Computed values

At the TM level, MnNi2Al (Fm-3m) shows a formation energy of -0.41 eV/atom. In the lab, MnNi2Al (alloy, Pm-3m) shows a formation enthalpy of -128 kJ/mol (high-temperature direct reaction calorimetry). At the PET-OMat-S (machine-learned potential) level, triclinic Mo8CrW (P-1, no. 2) shows a formation energy of 0.03 eV/atom. At the AM05 level, cubic Y3SiC (Pm-3m, no. 221) shows a formation energy of -0.51 eV/atom. At the MACE-MPA-0 (machine-learned potential) level, TeO2 (Aea2) (remark: doubtful: it includes the strain energy of another functional's geometry) shows a formation energy of -0.90 eV/atom. Measurements on TeO2 (P41212) find a formation enthalpy of -322.6 kJ/mol (298 K). According to r2SCAN+rVV10, trigonal TiPt2S3Se3 (P3m1, no. 156) (remark: doubtful: it includes the strain energy of another functional's geometry) has a formation energy of -0.78 eV/atom. According to HSE06, cubic HfZr3C (Pm-3m, no. 221) (remark: doubtful: it includes the strain energy of another functional's geometry) has a formation energy of -0.28 eV/atom. According to MACE-MPA-0 (machine-learned potential), orthorhombic RuCuO3 (Pmmm, no. 47) has a formation energy of -0.82 eV/atom. At the PBEsol level, Pt4NbW3 (I4/mmm) shows a formation energy of -0.33 eV/atom. According to HSE06, tetragonal Sc3Pd2Au (P4/mmm, no. 123) has a formation energy of -0.98 eV/atom. According to r2SCAN, orthorhombic W3MoC4 (Pmm2, no. 25) has a formation energy of -0.23 eV/atom. According to SOGGA, tetragonal AuAlTe2 (I-42d, no. 122) has a formation energy of -0.17 eV/atom. At the PBEsol level, orthorhombic sodium oxide (Pnma, no. 62) shows a formation energy of -1.16 eV/atom. In the lab, Na2O (Fm-3m) shows a formation enthalpy of -414.22 kJ/mol (298.15 K).